Computed values

Compound	Space group	System	Functional	Remark	Result	measured
TiS2 (titanium(IV) sulfide)	-	2D sheet, fixed ZrS2 cell	PET-OMAD-S (machine-learned potential)	without LO-TO splitting	top optical phonon 315 cm⁻¹	-
tetragonal lead titanium oxide	P4mm	-1.5% (001) biaxial strain	PET-OMat-S (machine-learned potential)	doubtful: it relaxed to a cell whose proportions differ from the given one's by over 8%	energy relative to the unstrained cell 3.333 meV/atom; mean in-plane stress, positive in tension -2.554 GPa	-
rhombohedral KYF4 (potassium yttrium tetrafluoride)	R-3m	-	PBE	-	bulk modulus 49 GPa	-
α-titanium	-	-1.6% (0001) biaxial strain	PBE	-	volume 17.1 Å³ per atom	unstrained Ti (P63/mmc): volume = 17.66 Å³/atom (diffraction)
monoclinic WMoS2Se2	Pm	-3% (001) biaxial strain	rev-vdW-DF2	-	hole mass (harmonic mean over directions) 1.075 m_e; energy relative to the unstrained cell 28.68 meV/atom; mean in-plane stress, positive in tension -8.217 GPa	-
monoclinic Hg2ZnS2Se	Cm	-	LDA	-	calculated band gap 0.00 eV	-
trigonal Zr5Mn5Si6	P31m	-	MACE-MPA-0 (machine-learned potential)	without LO-TO splitting	top optical phonon 337 cm⁻¹	-
tetragonal Zr2CN	P4/mmm	+3% strain along [001], no Poisson relaxation	PBE	-	lowest optical phonon at the zone centre (negative if imaginary) 199.6 cm⁻¹	-
hexagonal WMo3N4	P63mc	+2% (0001) biaxial strain	r²SCAN	-	lattice constant a 5.842 Å; lattice constant c 5.592 Å; density 10.60 g/cm³; mean distance to the nearest neighbour 2.146 Å; shortest distance from Mo to its first shell of neighbours 2.173 Å; longest distance from Mo to its first shell of neighbours 2.245 Å	-
InP (indium(III) phosphide)	-	-1% (001) biaxial strain	GFN1-xTB (tight binding)	-	energy relative to the unstrained cell 1.301 meV/atom; mean in-plane stress, positive in tension -0.789 GPa	-
orthorhombic Ga2BP3	Imm2	+1.5% (001) biaxial strain	PBEsol	-	volume 17.2 Å³ per atom	-
CoSe	P63/mmc	at 6 GPa	PBE	-	volume 14.1 Å³ per atom	CoSe (P63/mmc) at ambient pressure: volume = 15.12 Å³/atom (diffraction)